Calculated properties

Calculations on Cu2MgGeTe2Se2 (space group Fmm2) with DFT (PBEsol) yield a transverse speed of sound in a polycrystal of 1.982 km/s and an elastic Debye temperature of 226.7 K.
With optB88-vdW, we obtain for Mn3Pt (space group Pm-3m) (remark: doubtful: it includes the strain energy of another functional's geometry) a formation energy of -0.03 eV per atom.
Calculations on GeSi8C (space group R3m) (+1% biaxial strain in the (10-10) plane) with PET-OMat-S (machine-learned potential) yield a lowest optical phonon at the zone centre (negative if imaginary) of 70.02 cm⁻¹.
Calculations on Cs5RbCl2Br4 (space group C2/m) with HSE12 yield a computed band gap of 5.88 eV.
With SevenNet-l3i5 (machine-learned potential), we obtain for Pd2Ta (space group Immm) a volume of 16.0 Å³ per atom. Experiment gives it a volume of 15.36 Å³/atom (diffraction).
With GFN1-xTB (tight binding), we obtain for 10H-SiC (space group P3m1) (+1% uniaxial deformation along [0001], cell otherwise fixed) a computed smallest direct gap of 2.979 eV. Measurements on unstrained SiC (3C, F-43m) find a smallest direct gap of 6.0 eV (298 K).
Calculations on Al2Co3V (space group P4/mmm) (at the lattice parameters of VCo3Ga2) with DFT (PBEsol) yield a computed band gap of 0.00 eV.
With DFT (PBEsol), we obtain for ZnSr2O2Br2 (space group C2/m) ((100) biaxial strain, ε = +0.5%) a lowest optical phonon at the zone centre (negative if imaginary) of 59.34 cm⁻¹, a mean electronic relative permittivity of 3.871 and a long-wavelength refractive index (mean over directions) of 1.968.
With vdW-DF2, we obtain for CdScLaMg (space group F-43m) (remark: doubtful: it includes the strain energy of another functional's geometry) a formation energy of -0.16 eV per atom.
With SCAN, we obtain for Be2Zn (space group Fd-3m) a formation energy of 0.01 eV per atom.
With DFT-LDA, we obtain for Ga5InP3Sb3 (space group P3m1) a volume of 24.5 Å³ per atom.
With HLE17, we obtain for MgSrSbH (space group P3m1) a hole mass (harmonic mean over directions) of 0.677 m_e.
Calculations on PdKRbBr3Cl (space group Pm) with PET-MAD-S 1.6 (machine-learned potential) yield a formation energy of -1.51 eV per atom.
With MACE-MPA-0 (machine-learned potential), we obtain for Mo2C (space group P-3m1) a formation energy of -0.09 eV per atom. As measured, Mo2C (phase not stated) has a formation enthalpy of -10.9 kcal/mol (298 K).
With r2SCAN+SOC, we obtain for AlVZr2N2 (space group Imm2) (remark: doubtful: the average over energy may be far from the value at the Fermi level itself, and can even change the other way) a density of states within about 0.2 eV of the Fermi level of 0.633 states/eV per atom.
Calculations on Sc2SiTe (space group R3m) with revTPSS yield a volume of 22.9 Å³ per atom.
With HSE12s, we obtain for 1T-SnSe2 (space group P-3m1) (under biaxial strain of +3% in the (0001) plane, other dimensions fixed) a computed band gap of 1.22 eV. Experiment gives unstrained SnSe2 (P-3m1) a band gap of 1.02 eV.
Calculations on Al3BAs4 (space group Amm2) (at the lattice parameters of Al3BP4) with HSEsol yield a computed band gap of 1.19 eV.
With r2SCAN meta-GGA, we obtain for LaRhP (space group I41md) a density of states within about 0.2 eV of the Fermi level of 0.527 states/eV per atom.
With PET-OMat-S+D3(BJ) (machine-learned potential), we obtain for CaAgCsTe2 (space group I-4m2) (remark: without LO-TO splitting) a highest zone-center phonon frequency of 219 cm⁻¹.
With r2SCAN meta-GGA, we obtain for rhombohedral Sb (under biaxial strain of +1% in the (11-20) plane, other dimensions fixed) a computed band gap of 0.00 eV. As measured, unstrained Sb (amorphous) has a band gap of 0.1 eV.
With DFT (PBEsol), we obtain for ZnCuPd (space group I4mm) an elastic constant C13 of 155.5 GPa, an elastic constant C33 of 170.9 GPa, an elastic constant C44 of 100.6 GPa and a Poisson's ratio (Hill average) of 0.378.
With r2SCAN+D3(BJ), we obtain for SbSe2 (space group C2/m) a formation energy of -0.23 eV per atom.
With r2SCAN meta-GGA, we obtain for InCsS2 (space group C2/c) (at the lattice parameters of CsGaS2) a static dielectric constant of 7.1.